DFT results

With evGW0@r2SCAN, we obtain for LaBiAl2O6 (space group P-3m1) (on the lattice of LaYAl2O6) an optical absorption threshold at 10 per micron of 5.501 eV, a R(589 nm) of 11.50 %, a n(589 nm) of 2.026, an absorption index k at 589 nm of 0.000, a n(193 nm) of 2.518 and an absorption index k at 193 nm of 0.522.
Experimentally, Kr (solid, Fm-3m) has a band gap of 11.61 eV. Calculations on Kr (space group Im-3m) with DD-r2SCANH yield a calculated band gap Eg of 12.09 eV.
With r2SCAN+rVV10, we obtain for Ge3Cl2Br4 (space group P-3m1) (+3.6% biaxial strain in the (0001) plane, other dimensions held) a mean nearest-neighbour distance of 2.787 angstrom, a distance from germanium to the closest atom in its first coordination shell of 2.722 angstrom and a distance from Ge to its farthest first-shell neighbor of 2.842 angstrom.
Calculations on C14H12O8S4 (space group P-1) (uniaxial strain ∥ [100]: +3.6%) with M06-2X yield a calculated Eg^dir of 4.103 eV.
Experiment gives unstrained FeZn13 (C2/m) a volume of 14.66 Å³/atom (293 K, diffraction). With DFT-PBEsol, we obtain for FeZn13 (space group C2/m) (+2.4% biaxial strain in the (001) plane) a mean atomic volume of 14.1 Å^3/atom.
With DFT-PBEsol, we obtain for NiGe (space group C2/m) ((001)-plane biaxial strain: +0.5%) a N(E) within ~0.2 eV of EF of 0.392 states/eV per atom, an elastic strain energy of 0.525 meV/atom and a mean in-plane stress σ∥ (positive = tensile) of 1.280 GPa.
In the lab, unstrained FeTlSe2 (C2/m) shows a volume of 25.75 Å³/atom (diffraction). With DFT-HSE06, we obtain for FeTlSe2 (space group C2/m) (uniaxial strain ∥ [010]: -2%) (remark: not the ground state; doubtful) a mean atomic volume of 25.9 Å^3/atom.
Calculations on Cr2FeSrO8 (space group P-3m1) (uniaxial strain ∥ [11-20]: -2%) with DFT (LDA) yield a N(E) within ~0.4 eV of EF of 0.265 states/eV per atom, a spin polarization near the Fermi level of -98.34 % and a max. atomic spin moment ms of 3.487 μB.
Calculations on Ti4Si2CN (space group P-3m1) with optB88-vdW yield a mean atomic volume of 12.7 Å^3/atom.
Calculations on Cu2ZnBaP2 (space group P-3m1) with OFR2 yield a formation energy per atom of -0.47 eV per atom.
With DFT-HSE06, we obtain for gamma-MoC a N(E) within ~0.2 eV of EF of 0.148 states/eV per atom.
Calculations on NbY6Se12 (space group R-3) ((0001)-plane biaxial strain: -3%) with DFT-r2SCAN yield a mean atomic volume of 26.0 Å^3/atom.
Calculations on Ni3Co4Ag (space group P3m1) with DFT-r2SCAN yield a crystal density of 9.368 g/cm³, a mean nearest-neighbour distance of 2.461 angstrom, a lattice parameter a of 2.538 angstrom, a c-axis lattice parameter of 16.52 angstrom and an average distance from the Ag site to its 12 nearest neighbors of 2.645 angstrom.
Calculations on Zn2Cd5Se2Te5 (space group R3m) (uniaxial strain ∥ [0001]: +2.4%) with DFT-r2SCAN yield a lattice parameter a of 4.426 angstrom, a c-axis lattice parameter of 78.77 angstrom, a crystal density of 5.551 g/cm³, a mean nearest-neighbour distance of 2.716 angstrom, a distance from selenium to the closest atom in its first coordination shell of 2.642 angstrom and a distance from Se to its farthest first-shell neighbor of 2.703 angstrom.
Experimentally, unstrained YN (Fm-3m) has a volume of 14.65 Å³/atom (diffraction). With DFT (LDA), we obtain for rock-salt YN (space group Fm-3m) ((111)-plane biaxial strain: -0.5%) a mean atomic volume of 14.0 Å^3/atom.
With rSCAN, we obtain for Ni2Pd (space group P-3m1) a N(E) within ~0.2 eV of EF of 1.240 states/eV per atom, a Fermi-surface average of vF of 3.068 10⁵ m/s, a spin polarization near the Fermi level of -75.50 % and a max. atomic spin moment ms of 0.904 μB.
Calculations on ordered AgSn1.5Ge0.5Te3 (space group C2/m) with PET-OMAD-S (machine-learned potential) yield an incompressibility of 51 GPa.
When unstrained CdSe (hexagonal, P63mc) is measured, the band gap is 1.8 eV. Calculations on wurtzite CdSe (uniaxial strain ∥ [1-100]: -2.4%) with DD-r2SCANH yield a calculated band gap Eg of 1.85 eV.
With DFT-r2SCAN, we obtain for Ga2Al2In3Sb2As5 (space group Cm) a hole effective mass (harmonic mean over directions) of 0.094 m_0.
When SnSe2 (CdI2 type, P-3m1) is measured, the smallest direct gap is 1.62 eV (single crystal, 300 K, forbidden direct transitions, optical absorption edge). With r2SCAN+rVV10, we obtain for SnSe2 (space group R-3m) a calculated Eg^dir of 0.993 eV.
Calculations on YOI (space group R-3m) with HSE06+D3(BJ) yield a calculated Eg^dir of 3.376 eV.
With DFT-r2SCAN, we obtain for ordered CuI0.75Cl0.25 (space group P-43m) ((001)-plane biaxial strain: -0.5%) a hole effective mass (harmonic mean over directions) of 0.596 m_0, an elastic strain energy of 0.495 meV/atom and a mean in-plane stress σ∥ (positive = tensile) of -0.248 GPa.
In experiments on RuSrO3 (orthorhombic), the saturation moment per atom is 0.28 μB (low temperature). Calculations on tetragonal RuSrO3 (space group I4/mcm) with DFT-PBEsol yield a magnetization M of 0.32 Bohr magnetons per atom.
Calculations on AuPdTi (space group I4mm) (uniaxial strain ∥ [110]: -1%) with DFT-r2SCAN yield a N(E) within ~0.2 eV of EF of 0.454 states/eV per atom, a Fermi-surface average of vF of 4.133 10⁵ m/s, an elastic strain energy of 1.363 meV/atom and a uniaxial stress (tension positive) of -2.485 GPa.
In the lab, unstrained SnMg2S4 (orthorhombic, Pnma) shows a band gap of 2.05 eV (approximate). With DFT-HSE06, we obtain for SnMg2S4 (space group I-42m) ((100)-plane biaxial strain: +2.4%) a calculated band gap Eg of 3.63 eV.
Calculations on Sn12Cr (space group Im-3) with SevenNet-l3i5 (machine-learned potential) yield a Voigt–Reuss–Hill shear modulus of 3.73 GPa, a VRH Young's modulus of 10.83 GPa, a C11 of 43.53 GPa, a C12 of 35.72 GPa, a C44 of 3.61 GPa and a Poisson's ratio from the Hill-averaged bulk and shear moduli of 0.453.
Measurements on unstrained InCuS2 (chalcopyrite, I-42d) find a band gap of 1.53 eV (300 K). Calculations on CuAu-ordered InCuS2 (space group P-4m2) ((001) plane strained biaxially by +1.6%, remaining dimensions unchanged) with PBE0 yield a calculated band gap Eg of 1.16 eV.
Calculations on PbCN2 (space group P6_3/mmc) with HSEsol yield a calculated Eg^dir of 2.873 eV.
Calculations on Ti3Ta4 (space group P6/mmm) with DFT-HSE06 yield a N(E) within ~0.2 eV of EF of 0.962 states/eV per atom.
Calculations on NbSiC2 (space group P3m1) with DFT-PBEsol yield a mean atomic volume of 12.1 Å^3/atom.
With r2SCAN+rVV10, we obtain for Sn3In2S3Te3 (space group R3m) a N(E) within ~0.4 eV of EF of 0.252 states/eV per atom.
With r2SCAN+rVV10, we obtain for PtCo6Rh (space group P-6m2) a N(E) within ~0.2 eV of EF of 0.731 states/eV per atom, a spin polarization near the Fermi level of -59.79 %, a max. atomic spin moment ms of 2.016 μB and an orbital contribution to the magnetic moment of the most magnetic element of 0.062 μB.